We ran HSE06 with spin-orbit coupling where it matters, over all directions on Cd2Nb2O7 (Fd-3m) and found that its conduction-band effective mass is 0.38 m_0. When the (032) surface of triclinic Zr13Zn2 (#2) is calculated with r2SCAN meta-GGA, the surface formation energy is 1.68 J/m². We ran G0W0 with spin-orbit coupling on chalcopyrite ZnSnAs2 (#122) and found that its computed electronic band gap is 0.50 eV. In the lab, it shows a band gap of 0.7 eV. When monoclinic ZrSnTe4 (#10) is calculated with r2SCAN meta-GGA, the volume per atom is 34.0 Å3/atom. We ran r2SCAN meta-GGA on the (331) surface of TiIrSn (F-43m) and found that its surface formation energy is 1.48 J/m². When cubic W3Mo (#225) is calculated with r2SCAN+rVV10, the net spin moment is 0.00 μB per atom. We ran r2SCAN meta-GGA on a neutral O vacancy in Mg3HgO4 (Pmn21) (O-rich) and found that its defect formation energy is 3.51 eV. When orthorhombic Ag2BeSiO4 (#29) is calculated with r2SCAN meta-GGA, the position of the hole polaron level relative to the valence band edge is 1.87 eV and the stabilisation energy of the self-trapped hole relative to the delocalised hole is 0.77 eV. We ran HSE06 (on a learned potential's structures, which DFT didn't relax again where its forces were small, with any size correction from that potential's own relaxations, and in HSE06's lattice) on cubic Ca2Ta2O7 (#227) and found that its lowest barrier to long-range interstitial H migration with the HSE06 hybrid functional is 1.728 eV. We ran r2SCAN meta-GGA on the (211) surface of orthorhombic BaMnO4 (#62) and found that its work function φ is 5.48 eV. When the (100) surface of monoclinic KCu2S3 (#14) is calculated with r2SCAN meta-GGA, the surface formation energy is 0.21 J/m². We ran DFT (PBEsol) on spiroffite-type Co2Te3O8 and found that its E_form is -0.94 eV atom⁻¹. In the lab, Co2Te3O8 (C2/c) shows a formation enthalpy of -1514 kJ/mol (powder, 298.15 K, acid-solution calorimetry in 5 N HCl). We ran DFT (PBEsol) on trigonal Sr7Mg16CdP16 (#164) and found that its ρ is 2.98 g/cm³ and its decomposition energy (negative if stable) is 22 meV/atom. We ran the study of a defect (r2SCAN, against HSE06's band edges) on the Na_i defect in orthorhombic Zr3O3N2 (#63) and found that its defect formation energy at mid-gap under the most favorable growth conditions is -0.56 eV and its interstitial formation energy at mid-gap (elemental reference) is -1.26 eV. When AgCuZnSnTe4 (I-4) is calculated with r2SCAN+rVV10, the E_form is -0.24 eV atom⁻¹. When orthorhombic CsTeF5 (#57) is calculated with r2SCAN+rVV10, the E_form is -2.61 eV atom⁻¹. When orthorhombic NbNiGe (#62) is calculated with DFT (PBEsol), the bulk modulus B is 209 GPa. We ran r2SCAN meta-GGA on the (111) surface of NaLa(CO3)2 (Pmc21) and found that its surface formation energy is 0.75 J/m². When orthorhombic SmInS3 (#26) is calculated with HSE06 hybrid DFT (remark: 4f levels left out), the computed min. direct gap is 2.36 eV and the computed energy gap including spin-orbit interaction is 2.21 eV. We ran r2SCAN+rVV10 on the (001) surface of ZrGa2 (I41/amd) and found that its work function φ is 3.98 eV. We ran r2SCAN+rVV10 on TiBe2 (P6/mmm) and found that its net spin moment is 0.00 μB per atom. When cubic MnFe3Co4 (#229) is calculated with r2SCAN meta-GGA, the E_form is -0.23 eV atom⁻¹. When monoclinic SrCa(O2)2 (#5) is calculated with DD-RSH-CAM with spin-orbit coupling, the computed electronic band gap is 7.52 eV. When orthorhombic EuSi (#63) is calculated with r2SCAN meta-GGA, the E_form is -0.68 eV atom⁻¹.